Calculated properties

GaInO3 (space group R32, No. 155), +1% biaxial strain in the (0001) plane by HSE06@PBE -> calculated energy band gap 3.07 eV; vs experimental value: unstrained GaInO3 (β-Ga2O3 type, C2/m): band gap 3.3 eV (approximate)
wurtzite MgO (space group P63mc) by DFT-PBEsol (remark: without LO-TO splitting) -> top zone-centre optical mode 519 cm-1; vs experimental value: MgO (rocksalt, Fm-3m): highest zone-centre phonon 396 cm⁻¹ (single crystal, 300 K, infrared spectroscopic ellipsometry)
GaZn2Zr (space group P4/mmm, No. 123) by DFT-PBEsol -> calculated energy band gap 0.00 eV
LaBiFe2O6 (space group R3) by DFT-PBEsol -> Fermi-level density of states 0.490 states/eV per atom, spin polarization near E_F -100 %, largest single-site spin moment (m_max) 3.445 μB
Co6FeMn (space group P4/mmm, No. 123) by DFT-PBEsol -> magnetic moment 1.82 μB per atom
Bi4S3Te3 (space group R3m, No. 160), +4.5% biaxial strain in the (001) plane, other dimensions held by optB88-vdW -> calculated energy band gap 0.29 eV; vs experimental value: unstrained Bi2Te1.5S1.5 (alloy, R-3m): band gap 0.2 eV (ARPES at 10-80 K)
hexagonal close-packed Ru by WC -> volume 13.4 Å³/atom; vs experimental value: volume 13.55 Å³/atom (diffraction)
In2MgH8 (space group P-3m1, No. 164) by DFT-PBEsol (remark: doubtful: it includes the strain energy of another functional's geometry) -> E_form 0.10 eV per atom